Simulation summary

| Compound | Space group | Case | Method | Remark | Result | measured |
|---|---|---|---|---|---|---|
| molybdenum | - | (110) facet, 13.4 Å thick | DFT-PBE | - | work function Φ 4.52 eV | work function 4.95 eV ((110) face) |
| FeSi-type ruthenium monosilicide | P2₁3, cubic | neutral Si monovacancy, 32-atom supercell, Ru-rich conditions | DFT-PBE | doubtful: it includes the strain energy of another functional's geometry | formation energy E_f 1.29 eV | - |
| monoclinic RuCoSi₂ | P2₁, monoclinic | (001) facet, 13.7 Å thick | DFT (LDA) | - | work function Φ 4.69 eV | - |
| wurtzite MgO | P63mc | - | HSE06@PBE | - | calculated band gap Eg 5.07 eV | MgO (Fm-3m): band gap 7.7 eV (direct, optical) |
| rhombohedral B₂NP | R3m, rhombohedral | (112̄0) facet, 7.2 Å thick | DFT-HSE06 | - | calculated smallest direct gap 1.766 eV | - |
| orthorhombic germanium(II) sulfide | Pnma, orthorhombic | - | DFT (LDA) | - | average volume per atom 19.0 Å³/atom | volume 20.54 Å³/atom (diffraction) |
| α-trisilicon tetranitride | - | - | HSE06@PBE | - | calculated width of the largest electronic gap close to EF 6.171 eV; calculated gap between the highest occupied and lowest unoccupied levels 6.171 eV | optical gap 5.6 eV (powder, diffuse reflectance edge) |
| Mg2ZnO3 | P-3m1 | neutral Mg vacancy, 24-atom cell | DFT (LDA) | - | net spin magnetic moment per cell 2 Bohr magnetons; largest atomic spin magnetic moment 0.308 Bohr magnetons | - |